Task: estimate the Stillinger-Weber (force field) result for cadmium mercury zinc telluride (Cd₂Hg₃ZnTe₆) (P3m1) (P3m1-ordered, unlike-pair fraction 10%).
Answer: volume 32.8 Å^3/atom

Experiment gives HfPtSn (F-43m) a volume of 20.94 Å³/atom (diffraction).
Task: estimate the PBE result for half-Heusler HfPtSn.
Answer: volume 21.7 Å^3/atom

Experiment gives unstrained AgO4I (I41/a) a volume of 14.51 Å³/atom (diffraction).
Q: What does PET-OMAD-S+D3(BJ) (machine-learned potential) give for AgO₄I (I4̄2m) (biaxial ε_∥ = +2.4%, (001) plane)?
A: The volume is 15.5 Å^3/atom.

Q: What does rVV10 give for CuGe₂HfO₅ (P3m1)?
A: The volume is 15.0 Å^3/atom.

Task: estimate the PBEsol result for fcc NiH.
Answer: volume 6.2 Å^3/atom

Task: estimate the PBE result for dysprosium nickel antimonide (DyNi₂Sb₂) (P4/nmm).
Answer: volume 19.4 Å^3/atom

Q: What does PBEsol give for Ba2LiScO4 (P4/mmm) (+0.5% biaxial strain in the (001) plane)?
A: The volume is 17.0 Å^3/atom.

In the lab, Zr3Cu4Si2 (P-62m) shows a volume of 15.55 Å³/atom (diffraction).
Q: What does SevenNet-0 (machine-learned potential) give for zirconium copper silicide (Zr₃Cu₄Si₂) (P6̄2m)?
A: The volume is 15.7 Å^3/atom.

Q: What does MACE-MPA-0 (machine-learned potential) give for Zr3Si3N8 (R3)?
A: The volume is 11.9 Å^3/atom.

Q: What does rev-vdW-DF2 give for Sn2SSe (Pmn21)?
A: The volume is 25.9 Å^3/atom.

Task: estimate the GFN1-xTB (tight binding) result for CSi₂ (P3̄m1).
Answer: volume 16.0 Å^3/atom

Q: What does rev-vdW-DF2 give for HfSSe (R3m)?
A: The volume is 23.3 Å^3/atom.